Calculated properties

When monoclinic PtAu7In2 (space group Pm, No. 6) is calculated with r2SCAN meta-GGA, the density is 16.78 g/cm³, the energy above competing phases is 36 meV/atom, the cohesive energy is 3.59 eV/atom and the states at Fermi level is 0.27 per eV per atom. We ran evGW0 from r²SCAN on α-NaAlO2 and found that its least direct gap by evGW0 is 8.85 eV. When cubic WOsSn (space group F-43m, No. 216) is calculated with HSE06 hybrid DFT, the calculated least direct gap is 1.34 eV. When monoclinic Ac2NiTcO6 (space group P21/c, No. 14) is calculated with r²SCAN+U, the volume is 12.9 Å³ per atom. When monoclinic Gd2Ir11B7 (space group Pm, No. 6) is calculated with r2SCAN meta-GGA, the magnetisation is 0.00 T, the size of the spin polarisation at Fermi level is 0.0 % and the lead of parallel spins over the best other order is -1 meV per magnetic atom. We ran r2SCAN meta-GGA on monoclinic CuCl2 (space group C2/c, No. 15) and found that its spin polarisation of a current along its best direction is 0.0 %, its largest altermagnetic splitting is 0.00 eV, its mean altermagnetic splitting is 0.000 eV and its lead of the best altermagnetic order over the best other is -17.8 meV per magnetic atom. When Mg2Mn2AsCl5 (space group P-3m1) is calculated with r²SCAN+U+rVV10, the formation energy is -1.56 eV per atom. We ran r²SCAN+U+rVV10 on monoclinic Sr2MnWO6 (space group P21/c, No. 14) and found that its density is 6.60 g/cm³ and its energy above competing phases is -43 meV/atom. When Sr2MnWO6 (cubic, (NH4)3FeF6 type, Fm-3m) is measured, the density is 6.59 g/cm³ (calculated from lattice constant). We ran r2SCAN meta-GGA on tetragonal TiCuAs (space group P4/nmm, No. 129) and found that its density is 7.16 g/cm³, its cohesive energy is 4.40 eV/atom and its states at Fermi level is 0.405 per eV per atom. When hexagonal KAu3Ga2 (space group P6/mmm, No. 191) is calculated with r2SCAN meta-GGA, the formation energy is -0.30 eV per atom. We ran DFT (PBE) on NbCoBC (space group P4/nmm) and found that its magnetic moment is 0.00 μB per atom. We ran r2SCAN meta-GGA on orthorhombic OsBe2 (space group Pnma, No. 62) and found that its density is 12.01 g/cm³, its energy above competing phases is 54 meV/atom, its cohesive energy is 5.52 eV/atom and its states at Fermi level is 0.28 per eV per atom. When monoclinic KAgAuP3 (space group Cc, No. 9) is calculated with r²SCAN+rVV10, the calculated band gap is 0.87 eV. When rhombohedral Ni7Be6P2 (space group R-3m, No. 166) is calculated with r2SCAN meta-GGA, the volume is 9.5 Å³ per atom. When K2S (space group P63/mmc) is calculated with HSEsol, the calculated least direct gap is 3.17 eV, the density is 2.21 g/cm³ and the energy above competing phases is 73 meV/atom. Experimentally, K2S (fluorite, Fm-3m) has a density of 1.81 g/cm³ (pycnometric). We ran r²SCAN+rVV10 on monoclinic CsRb2TaTe5 (space group Cm, No. 8) and found that its volume is 41.3 Å³ per atom. We ran HSEsol on tetragonal ordered Mg0.6Hg0.4Se (space group I-4m2, No. 119) and found that its calculated band gap is 1.39 eV. We ran r2SCAN meta-GGA on monoclinic Na4Cr5O10 (space group C2/m, No. 12) and found that its formation energy is -2.28 eV per atom. We ran r²SCAN+rVV10 on cubic BaCl2 and found that its formation energy is -3.01 eV per atom. When BaCl2 (Pnma) is measured, the formation enthalpy is -858.6 kJ/mol. We ran DFT (PBE) on rhombohedral RbNdSe2 (space group R-3m, No. 166) and found that its volume is 33.3 Å³ per atom. In the lab, it shows a volume of 31.93 Å³/atom (153 K, diffraction). We ran HSE06 hybrid DFT on AcAlF6 (space group R-3m) and found that its volume is 12.3 Å³ per atom. We ran r2SCAN meta-GGA on NaTlCl2 (space group R-3m) and found that its electronic permittivity by r2SCAN is 3.35. We ran r2SCAN meta-GGA on tetragonal TiTa3Se2 (space group P4mm, No. 99) and found that its formation energy is -0.70 eV per atom. When tetragonal Re2CuAl2 (space group I4/mmm, No. 139) is calculated with r2SCAN meta-GGA, the volume is 13.8 Å³ per atom. We ran r2SCAN meta-GGA on tetragonal CeIr2Sn2 (space group P4/nmm, No. 129) and found that its formation energy is -0.63 eV per atom. We ran r²SCAN+rVV10 with independent particles and HSE06's gap on rhombohedral ordered Cs0.5Rb0.5H (space group R-3m, No. 166) (gap: HSE06, wavelength: 589, thickness: 500) and found that its spread of the onset of absorption between polarisations is 0.02 eV, its absorption coefficient at 589 nm is 0.00 per μm, its electronic permittivity by independent particles is 2.77 and its Abbe number is 15.3. When GdRh2GeSi (space group P4/nmm) is calculated with r2SCAN meta-GGA, the largest atomic moment is 7.14 μB, the magnetisation is 0.00 T, the size of the spin polarisation at Fermi level is 0.0 % and the lead of parallel spins over the best other order is -31 meV per magnetic atom. We ran r2SCAN meta-GGA on tetragonal RbBeVS4 (space group I-4, No. 82) and found that its formation energy is -1.17 eV per atom. We ran DFT (PBE) on Ti5SnS4 (space group P-6m2) and found that its volume is 15.9 Å³ per atom. We ran r2SCAN meta-GGA on hexagonal Hf3Ni2Rh3B (space group P-62m, No. 189) and found that its density is 12.70 g/cm³, its energy above competing phases is 12 meV/atom, its cohesive energy is 6.48 eV/atom and its states at Fermi level is 0.30 per eV per atom. When orthorhombic BaCrHO2 (space group Cmcm, No. 63) is calculated with DFT (PBE), the density is 5.73 g/cm³, the energy above competing phases is -22 meV/atom and the cohesive energy is 4.71 eV/atom. When triclinic CrV3O6 (space group P1, No. 1) is calculated with r²SCAN+U, the density is 4.98 g/cm³ and the energy above competing phases is 5 meV/atom.